With GGA-PBEsol, we obtain for tetragonal Ca3Ag2Al (P4/mmm, #123) (remark: without LO-TO splitting) an ω_max(Γ) of 221 1/cm.

Calculations on orthorhombic Zr2Si (Pnma, #62) (+2.4% (001) biaxial strain, out-of-plane dimension fixed) with GGA-PBEsol yield a DOS within ~0.4 eV of EF of 1.007 states/eV per atom, a total energy per atom referenced to zero strain of 16.37 meV atom⁻¹ and an average in-plane stress (σxx + σyy)/2 (tensile > 0) of 5.883 GPa.

Calculations on Sr3Ga2O6 (I4/mmm) with HSE06 (remark: doubtful: it includes the strain energy of another functional's geometry) yield a formation enthalpy of -2.5 eV/atom.

With SCAN, we obtain for rhombohedral BaGe7P12 (R-3, #148) a hole conductivity effective mass (directional harmonic mean) of 0.467 m0.

Calculations on rhombohedral CaSbTe3 (R-3, #148) with r²SCAN+D3(BJ) yield a hole conductivity effective mass (directional harmonic mean) of 0.357 m0.

With PET-OMat-S (machine-learned potential), we obtain for orthorhombic Fe2CoPd (Cmmm, #65) a lowest optical phonon frequency at Γ (imaginary shown as negative) of 89.34 1/cm.

With HSE06, we obtain for tetragonal Zn3Se2Te (I-4m2, #119) (under uniaxial strain of +1% in the [100] direction) a calculated band gap of 2.0 eV.

Calculations on orthorhombic Li2AgSb (Amm2, #38) with PET-MAD-S 1.6 (machine-learned potential) yield a lowest optical phonon frequency at Γ (imaginary shown as negative) of -32.76 1/cm.

With r²SCAN+D3(BJ), we obtain for CO2-III (Cmce) (at 2 GPa) a volume per atom of 12 Å3/atom. Experimentally, CO2 (Pa-3) at ambient pressure has a volume of 14.82 Å³/atom (150 K, diffraction).

With r²SCAN, we obtain for Nb11W (Immm) (at 20 GPa) a lattice parameter a of 4.515 Å, a unit-cell edge length b of 9.017 Å, a c-axis length of 9.571 Å, a ρ_calc of 10.28 g/cm^3, a mean nearest-neighbour distance of 2.744 Å and a shortest bond length from W to its first coordination sphere of 2.734 Å.

With PET-MAD-S 1.6 (machine-learned potential), we obtain for stannite Cu2HgSiTe4 (I-42m, #121) (uniaxial strain ∥ [100]: +2%, transverse dimensions constant) a total energy per atom referenced to zero strain of 2.417 meV atom⁻¹ and an axial stress under uniaxial loading (tensile positive) of 1.377 GPa.

Calculations on trigonal BaVAsO6 (P-31m, #162) with HSE06 yield a calculated band gap of 3.1 eV.

Calculations on orthorhombic YTaO4 (Cmc2_1, #36) (under uniaxial strain of -1.5% in the [001] direction) with r²SCAN yield a lattice parameter a of 3.865 Å, a unit-cell edge length b of 15.20 Å, a c-axis length of 5.332 Å, a ρ_calc of 7.078 g/cm^3, a mean nearest-neighbour distance of 1.997 Å and a shortest bond length from Ta to its first coordination sphere of 1.879 Å. Experimentally, unstrained YTaO4 (phase not stated) has a density of 7.5 g/cm³ (Nb-activated phosphor).

With HSE06, we obtain for tetragonal NbWMn2 (P4/mmm, #123) (ordering with P4/mmm symmetry, 33% of pairs unlike) a calculated band gap of 0.0 eV.

With LDA, we obtain for L12 Fe3Ga (Pm-3m) (+2% uniaxial strain along [110], other dimensions held) a magnetization M of 1.7 μB per atom.

Calculations on LaIrAl (P-62m) with HSE06 (remark: doubtful: it includes the strain energy of another functional's geometry) yield a formation enthalpy of -0.9 eV/atom.

With LDA, we obtain for tetragonal MnCdAl2 (I4/mmm, #139) a formation enthalpy of 0.0 eV/atom.

Calculations on tetragonal KHg4Bi3 (P4/mmm, #123) (-4.5% (001) biaxial strain, out-of-plane dimension fixed) with HSE06 yield a calculated band gap of 0.0 eV.

Calculations on cubic IrSn2 (Fm-3m, #225) with r²SCAN yield a DOS within ~0.2 eV of EF of 0.414 states/eV per atom, a mean Fermi velocity ⟨vF⟩ of 8.017 10⁵ m/s, a shear modulus (VRH average) of 36.89 GPa, a VRH-averaged elastic modulus E of 101.1 GPa, a C11 of 184.0 GPa and a C12 of 101.9 GPa.

Calculations on FeNiMn2O6 (R3) with LDA+U (remark: not the ground state) yield a largest on-site spin moment of 3.571 μB.

Calculations on tetragonal Pd3Ni3GeSi5 (P4mm, #99) with LDA yield a DOS within ~0.4 eV of EF of 0.302 states/eV per atom.

Calculations on HgBe3S3Se (Pmm2) with HSE06 yield a calculated band gap of 2.9 eV.

Calculations on cubic PuSb (Fm-3m, #225) (+1.5% biaxial strain parallel to (001)) with SevenNet-0 (machine-learned potential) yield a total energy per atom referenced to zero strain of 5.531 meV atom⁻¹ and an average in-plane stress (σxx + σyy)/2 (tensile > 0) of 1.872 GPa.

With r²SCAN, we obtain for rhombohedral Ti3Te2Se (R32, #155) (remark: without LO-TO splitting) an ω_max(Γ) of 285 1/cm.